Measurements on Cu2ZnSnSe4 (I-42m) find a volume of 22.93 Å³/atom (diffraction). According to HSE, stannite Cu2ZnSnSe4 has a volume of 23 Å³/atom.

Experiment gives CaMgSi2O6 (C2/c) a shear modulus of 64.9 GPa (diopside, single crystal, 298 K, isotropic aggregate value), a Young's modulus of 165 GPa (diopside, polycrystal, quasi-isotropic average) and a Poisson's ratio of 0.26 (diopside). At the HSE level, diopside (CaMgSi2O6) (C2/c, No. 15) shows an isotropic shear modulus of 69.5 GPa, an isotropic Young's modulus of 172 GPa, an isotropic Poisson's ratio of 0.235, an elastic constant C11 of 201 GPa, an elastic constant C12 of 68.2 GPa and an elastic constant C13 of 54.9 GPa.

At the MS2 level, vacancy-ordered double perovskite Rb2SnBr6 (Fm-3m, No. 225) shows a formation energy of -1.3 eV/atom.

In the lab, CaMgSiO4 (Pnma) shows a shear modulus of 55.2 GPa (monticellite (olivine), single crystal, 298 K, isotropic average). At the r²SCAN+D3 level, monticellite (CaMgSiO4) (Pnma) shows an isotropic shear modulus of 60.1 GPa, an isotropic Young's modulus of 153 GPa, an isotropic Poisson's ratio of 0.276, an elastic constant C11 of 159 GPa, an elastic constant C12 of 84.0 GPa and an elastic constant C13 of 63.7 GPa.

Experiment gives Ba4Ge3S9Cl2 (P63) a band gap of 2.91 eV (hexagonal). At the HSEsol level, Ba4Ge3S9Cl2 (P6_3, No. 173) shows a computed least direct gap of 3.84 eV.

According to BLYP, AlB2-type MgB2 (P6/mmm, No. 191) (remark: without LO-TO splitting) has a highest zone-center phonon of 681 cm-1.

According to BLYP, rock-salt UO has a formation energy of -2.4 eV/atom.

At the B3LYP level, grossite (CaAl4O7) shows a computed band gap of 6.1 eV.

According to optB86b-vdW, Nowotny–Juza LiZnP has a formation energy of -0.6 eV/atom.

At the r²SCAN+rVV10 with independent particles and HSE06's gap, at 589 nm level, orthorhombic CuGeO3 (Pmma) (on the r2SCAN+rVV10 structure) shows a refractive index of 1.94 and a birefringence of 0.182.

According to GGA-PBE, KPb2Cl5 (P21/c) (remark: it relaxed far from the starting structure; the highest of several in any direction) has a LO phonon at Γ of 217 cm⁻¹.

According to HSE06, corrected for spin-orbit coupling, foordite (SnNb2O6) has a computed least direct gap of 2.77 eV.